Computed values

r2SCAN meta-GGA gives monoclinic GdCuS₂ (gadolinium copper sulfide) [P2₁/c, no. 14] a 1D u_rms(Gd) at 298 K of 0.083 Å, a 1D u_rms(Cu) at 298 K of 0.117 Å and a 1D u_rms(S) at 298 K of 0.084 Å.
r2SCAN meta-GGA predicts that monoclinic BaSn₂O₃ (barium tin oxide) [C2, no. 5] (300 K) has a phonon thermal conductivity (κ_ph) of 1.2 W/(m K), an isotopically pure lattice thermal conductivity of 1.2 W/(m K), a κ_L at 100 nm grain size of 0.96 W/(m K), a thermal diffusivity α (lattice only) of 0.74 mm²/s, a volumetric heat capacity at constant volume of 1.67 MJ/(m³ K) and a mode-heat-capacity-weighted average anharmonic linewidth as a percentage of frequency of 3.4.
r2SCAN+U predicts that monoclinic NbVO₄ (niobium vanadium oxide) [P2/c, no. 13] has a 1D u_rms(Nb) at 0 K of 0.032 Å, a 1D u_rms(V) at 0 K of 0.038 Å and a 1D u_rms(O) at 0 K of 0.054 Å.
r2SCAN meta-GGA gives the 2p core orbital of aluminum in cubic InAl₃P₄ (indium aluminum phosphide) [P4̄3m, no. 215] (reference: aluminium, in space group 225) a core-level binding energy referenced to the VBM of 72.53 eV, a core-level binding energy shift of -0.17 eV, an initial-state core-level shift of -0.96 eV and a final-state contribution to the core-level shift of 0.80 eV.
r2SCAN meta-GGA predicts that DyBi2O4I [P4/mmm] (at 300 K) has a wavenumber below which vibrational modes carry 50% of the heat current of 62 1/cm and a wavenumber below which vibrational modes carry 90% of the heat current of 279 1/cm.
r2SCAN meta-GGA gives tetragonal LaInAs₂O₈ [I4̄, no. 82] an average vibrational frequency of the lanthanum atoms of 149 1/cm, an average vibrational frequency of the indium atoms of 123 1/cm, an average vibrational frequency of the arsenic atoms of 322 1/cm and an average vibrational frequency of the oxygen atoms of 456 1/cm.
r2SCAN with spin–orbit coupling predicts that tetragonal Pt₅TlAs (platinum thallium arsenide) [P4/mmm, no. 123] (remark: The undoped crystal's own electrons and holes change the coefficient by 10 μV/K or more up to 10²⁰ per cm³ at 300 K, up to 10²¹ at 600 K and up to 10²¹ at 900 K, and the second set's often at heavier doping and lower temperature too. Those values, of which some even have their sign reversed, hang on the overlap, and on giving electrons and holes the same relaxation time. r2SCAN can close a real gap. HSE06 gives these bands no gap) has a n_i(300 K) of 1.2e+21 cm⁻³, a n_i(600 K) of 1.3e+21 cm⁻³ and a n_i(900 K) of 1.4e+21 cm⁻³.
r2SCAN+rVV10 predicts that RhSb3S8 [R-3m] (at 300 K) (remark: metallic, and in good metals electrons carry most of the heat; the lattice part leaves out scattering by electrons, so may be too high) has a phonon thermal conductivity (κ_ph) of 5.9 W/(m K), an isotopically pure lattice thermal conductivity of 5.9 W/(m K), a κ_L at 100 nm grain size of 3.8 W/(m K), a thermal diffusivity α (lattice only) of 3.4 mm²/s, a volumetric heat capacity at constant volume of 1.73 MJ/(m³ K) and a mode-heat-capacity-weighted average anharmonic linewidth as a percentage of frequency of 1.7.
r2SCAN+rVV10 predicts that monoclinic Ba₃In₂As₄ (barium indium arsenide) [C2/m, no. 12] (300 K) has a lattice thermal conductivity κ_L of an individual 100 nm crystallite along the a axis of 0.70 W/(m K), an intragrain lattice thermal conductivity along b for a grain size of 100 nm of 2.1 W/(m K) and a κ_L along c in a single 100 nm grain of 0.74 W/(m K).
r2SCAN meta-GGA predicts that RbEuO2 [R-3m] has an rms vibrational amplitude of rubidium in the c direction at 298 K of 0.106 Å, an rms thermal displacement of Rb atoms normal to the c axis at 298 K of 0.119 Å, an rms vibrational amplitude of europium in the c direction at 298 K of 0.087 Å, an rms thermal displacement of Eu atoms normal to the c axis at 298 K of 0.066 Å, an rms vibrational amplitude of oxygen in the c direction at 298 K of 0.095 Å and an rms thermal displacement of O atoms normal to the c axis at 298 K of 0.089 Å.
r2SCAN+rVV10 gives AgMg2InTe4 [I-42m] (at 300 K) a wavenumber below which vibrational modes carry 50% of the heat current of 23 1/cm and a wavenumber below which vibrational modes carry 90% of the heat current of 63 1/cm.
r2SCAN with spin–orbit coupling gives electrons in Ca2MgO3 [P-3m1] a 900 K Seebeck coefficient when doped to 1e+18 carriers per cubic centimeter of -703 uV/K, a 900 K Seebeck coefficient when doped to 1e+19 carriers per cubic centimeter of -505 uV/K, a 900 K Seebeck coefficient when doped to 1e+20 carriers per cubic centimeter of -309 uV/K and a 900 K Seebeck coefficient when doped to 1e+21 carriers per cubic centimeter of -133 uV/K.
r2SCAN+U gives triclinic NiMg₇Si₄O₁₆ [P1̄, no. 2] (600 K) a wavenumber below which vibrational modes carry 50% of the heat current of 103 1/cm and a wavenumber below which vibrational modes carry 90% of the heat current of 271 1/cm.
r2SCAN with spin–orbit coupling predicts that positive charge carriers (holes) in trigonal NiNaIO₆ [P312, no. 149] (remark: The holes are so heavy that they may hop rather than move in bands, which the calculation assumes) has a 300 K Seebeck coefficient when doped to 1e+18 carriers per cubic centimeter of 730 uV/K, a 300 K Seebeck coefficient when doped to 1e+19 carriers per cubic centimeter of 532 uV/K, a 300 K Seebeck coefficient when doped to 1e+20 carriers per cubic centimeter of 337 uV/K and a 300 K Seebeck coefficient when doped to 1e+21 carriers per cubic centimeter of 168 uV/K.
r2SCAN meta-GGA gives defect chalcopyrite zinc thiogallate [I4̄, no. 82] (600 K) a lattice thermal conductivity κ_L of an individual 100 nm crystallite along the a axis of 3.4 W/(m K), an intragrain lattice thermal conductivity along b for a grain size of 100 nm of 3.4 W/(m K) and a κ_L along c in a single 100 nm grain of 4.5 W/(m K).
PBEsol with spin–orbit coupling gives hexagonal Zr₄InSnC₂ (zirconium indium tin carbide) [P6̄m2, no. 187] a phonon energy ħω below which 50% of the resistivity ρ(77 K) arises of 13 meV.
r2SCAN meta-GGA gives monoclinic VCsP₂S₇ [C2, no. 5] a cell volume per atom of 26.1 Å³/atom. As measured, it has a volume of 24.78 Å³/atom (293 K, diffraction).
r2SCAN meta-GGA gives CrVO4-type indium phosphate a vibrational free energy at 50 K of 89 meV per atom, a vibrational free energy at 100 K of 88 meV per atom, a vibrational free energy at 200 K of 80 meV per atom, a vibrational free energy at 298 K of 66 meV per atom, a vibrational free energy at 600 K of -8 meV per atom and a vibrational free energy at 1000 K of -159 meV per atom.
r2SCAN with spin–orbit coupling predicts that conduction electrons in tetragonal cesium hydrogen difluoride has a 900 K Seebeck coefficient when doped to 1e+18 carriers per cubic centimeter of -554 uV/K, a 900 K Seebeck coefficient when doped to 1e+19 carriers per cubic centimeter of -358 uV/K and a 900 K Seebeck coefficient when doped to 1e+20 carriers per cubic centimeter of -172 uV/K.
r2SCAN+rVV10 predicts that CdS [P42/mnm] has an average on-site force constant of Cd of 98 N/m and an average on-site force constant of S of 125 N/m.
r2SCAN meta-GGA predicts that monoclinic V₂WO₈ (vanadium tungsten oxide) [Cm, no. 8] (remark: signs depend on the cell's orientation) has a piezoelectric matrix element d11 (strain-charge form) of 0.8 pC/N, a piezoelectric matrix element d12 (strain-charge form) of -0.6 pC/N, a piezoelectric matrix element d13 (strain-charge form) of -1.3 pC/N, a piezoelectric matrix element d15 (strain-charge form) of -5.3 pC/N, a piezoelectric matrix element d24 (strain-charge form) of -62.7 pC/N and a piezoelectric matrix element d26 (strain-charge form) of -0.2 pC/N.
HSE06 with spin–orbit coupling predicts that conduction electrons in antiperovskite SnBa₃O [Pm3̄m, no. 221] has a 300 K Seebeck coefficient when doped to 1e+18 carriers per cubic centimeter of -24 uV/K, a 300 K Seebeck coefficient when doped to 1e+19 carriers per cubic centimeter of -132 uV/K, a 300 K Seebeck coefficient when doped to 1e+20 carriers per cubic centimeter of -70 uV/K and a 300 K Seebeck coefficient when doped to 1e+21 carriers per cubic centimeter of -35 uV/K.
HSE06 with spin–orbit coupling predicts that conduction electrons in monoclinic BaNi₂S₄ (barium nickel sulfide) [P2₁/m, no. 11] has a 300 K Seebeck coefficient when doped to 1e+18 carriers per cubic centimeter of -562 uV/K, a 300 K Seebeck coefficient when doped to 1e+19 carriers per cubic centimeter of -364 uV/K, a 300 K Seebeck coefficient when doped to 1e+20 carriers per cubic centimeter of -177 uV/K and a 300 K Seebeck coefficient when doped to 1e+21 carriers per cubic centimeter of -52 uV/K.
r2SCAN with spin–orbit coupling predicts that hexagonal Mg₈ZnN₆ (magnesium zinc nitride) [P6₃/mcm, no. 193] has an electrical conductivity per relaxation time σ/τ of the undoped material at 900 K of 0.00088 ×10¹⁸ per Ω m s.
r2SCAN+rVV10 gives rhombohedral Li₃LaTe₃ (lithium lanthanum telluride) [R3̄, no. 148] (300 K) a wavenumber below which vibrational modes carry 50% of the heat current of 29 1/cm and a wavenumber below which vibrational modes carry 90% of the heat current of 69 1/cm.
HSE06 with spin–orbit coupling gives positive charge carriers (holes) in rhombohedral Mo₂Ca₂Sr₃BaO₁₂ [R3m, no. 160] a 300 K Seebeck coefficient when doped to 1e+18 carriers per cubic centimeter of 736 uV/K, a 300 K Seebeck coefficient when doped to 1e+19 carriers per cubic centimeter of 538 uV/K, a 300 K Seebeck coefficient when doped to 1e+20 carriers per cubic centimeter of 342 uV/K and a 300 K Seebeck coefficient when doped to 1e+21 carriers per cubic centimeter of 154 uV/K.
r2SCAN+rVV10 gives monoclinic scandium(III) telluride (Sc₂Te₃) [C2/m, no. 12] (remark: without LO-TO splitting) a top zone-centre optical mode of 262 1/cm.
r2SCAN meta-GGA gives orthorhombic Y₃Ru₂Ge₃ (yttrium ruthenium germanide) [Cmcm, no. 63] an RMS Fermi speed of 0.30 ×10⁶ m/s, an ω_log of 15 meV, a root-mean-square phonon energy ħω_2 weighted by electron–phonon coupling of 18 meV, a product λ⟨ω²⟩ of electron-phonon coupling strength and mean-square phonon energy of 110 meV², a median phonon energy weighted by α²F(ω)/ω of 16 meV and a ħω_max of 34 meV.
r2SCAN with spin–orbit coupling predicts that WMoO6 [Amm2] has an undoped thermopower at 900 K with ∇T along a of -799 uV/K, an intrinsic S_bb(900 K) of -238 uV/K and a Seebeck tensor component S_cc at 900 K without doping of -207 uV/K.
HSE06 with spin–orbit coupling predicts that holes in Cu2MgSiTe4 [I-42m] has a 900 K Seebeck coefficient when doped to 1e+18 carriers per cubic centimeter of 614 uV/K, a 900 K Seebeck coefficient when doped to 1e+19 carriers per cubic centimeter of 417 uV/K, a 900 K Seebeck coefficient when doped to 1e+20 carriers per cubic centimeter of 230 uV/K and a 900 K Seebeck coefficient when doped to 1e+21 carriers per cubic centimeter of 97 uV/K.
r2SCAN meta-GGA gives cubic Ga₆Ba₄O₁₂S [I4̄3m, no. 217] a Frohlich constant for electrons of 3.31, an electron polaron stabilization energy of 120 meV, a polaron effective mass m*_p (electron) of 0.85 mₑ and a mean polar LO phonon energy of 35 meV.
r2SCAN meta-GGA gives BiZrTaO6 [P-31c] (at 300 K) a lattice thermal conductivity κ_L of an individual 100 nm crystallite along the a axis of 1.5 W/(m K), an intragrain lattice thermal conductivity along b for a grain size of 100 nm of 1.5 W/(m K) and a κ_L along c in a single 100 nm grain of 1.4 W/(m K).